When Cu2W4O13 [P1] is calculated with r²SCAN, the density is 7.23 g/cm³, the energy above competing phases is 38 meV/atom and the cohesive energy is 6.02 eV/atom.
When YPb2Ge [Cmcm] is calculated with r²SCAN, the net moment is 0.00 μB/atom.
We ran r2SCAN+U on NaNd3CuHf(SO4)4(TeO3)4 [P1] and found that its shear modulus is 29 GPa and its Young's modulus is 73 GPa.
We ran r²SCAN on TiTaC [P-1] and found that its bulk modulus is 205 GPa.
When NbSCl [Pnnm] is calculated with HSE06+D3, the energy of formation is -1.38 eV/atom.
We ran r2SCAN+U on infinite-layer SrCuO2 [P4/mmm] and found that its energy of formation is -1.98 eV/atom.
When NaRhPtSi [Cmcm] is calculated with r²SCAN, the volume is 17.6 Å³/atom.
We ran HSE on RhZn6GaSb8 [P1] and found that its computed band gap is 0.00 eV.
We ran r²SCAN on the (102) TaSiAs surface [Pnma] and found that its surface energy is 1.78 J/m2.
When InV2O5 [Cmcm] is calculated with r²SCAN (remark: the magnetic order is undecided), the net moment is 0.38 μB/atom.
When Ni3Te [P6_3/mmc] is calculated with r2SCAN+rVV10, the shear modulus is 32 GPa and the Young's modulus is 91 GPa.
When Zn2InAsSe2 [Pmn2_1] is calculated with r2SCAN+rVV10, the density is 5.45 g/cm³ and the cohesive energy is 3.06 eV/atom.
When Sr12GeAs3N4 [Im-3] is calculated with r²SCAN, the net moment is 0.00 μB/atom.
When Bi16Se3 [R-3m] is calculated with optB88-vdW, the volume is 34.9 Å³/atom.
We ran r2SCAN+U on Mg10Mn3O16 [Pmmm] and found that its density is 3.80 g/cm³ and its energy above competing phases is 24 meV/atom.
We ran GGA-PBEsol on the (103) surface of Pd2RhTe2Se [Pnma] and found that its surface energy is 0.61 J/m2.
We ran HSE on calcium telluride [P6_3/mmc] and found that its computed least direct gap is 2.85 eV and its computed band gap with spin-orbit coupling is 2.12 eV. Measurements on CaTe (Fm-3m) find an optical gap of 4.1 eV.
When Co3Ge [P6_3/mmc] is calculated with r²SCAN, the volume is 11.3 Å³/atom.
We ran r²SCAN on Tb2MgNi9Cu3B3 [R-3m] and found that its density is 8.33 g/cm³, its energy above competing phases is -24 meV/atom and its states at Fermi level is 0.38 per eV per atom.
We ran r²SCAN on the (02-21) surface of Zr2WRe3 [R-3m] and found that its work function is 4.08 eV.
We ran r2SCAN+rVV10 on NaBiTe2 [Fd-3m] and found that its net moment is 0.00 μB/atom.
When CeThO4 [P-3m1] is calculated with r2SCAN+rVV10, the energy of formation is -3.94 eV/atom.
When the (110) SrLaAlTiO6 surface [F-43m] is calculated with r²SCAN, the ionization energy is 6.45 eV.
When molybdenum dichloride dioxide [Cmc2_1] is calculated with r2SCAN+rVV10, the volume is 20.4 Å³/atom.
We ran r2SCAN+rVV10 on Bi2InTe3 [P-3m1] and found that its net moment is 0.00 μB/atom.
When CaSn(SO4)3 [R3c] is calculated with r2SCANh, the computed band gap is 4.57 eV.
We ran r²SCAN on CaO3 [Aea2] and found that its volume is 12.1 Å³/atom.
When CsSbO3 [R-3] is calculated with r²SCAN, the shear modulus is 19 GPa and the Young's modulus is 47 GPa.
We ran r2SCAN+D4 on YBi4Te2 [R-3m] and found that its bulk modulus is 35 GPa.
We ran r²SCAN on the (103) LaRu2ZnP surface [P4/nmm] and found that its surface energy is 1.50 J/m2.
When GaMoO3 [C2/m] is calculated with r2SCAN+U, the largest atomic moment is 1.72 μB, the magnetisation is 0.00 T and the lead of parallel spins over the best other order is -65 meV per magnetic atom.
When Sr3Co8Si4 [I4/mmm] is calculated with r²SCAN, the largest atomic moment is 1.89 μB, the magnetisation is 0.00 T, the size of the spin polarisation at Fermi level is 0.00 % and the lead of parallel spins over the best other order is -8 meV per magnetic atom.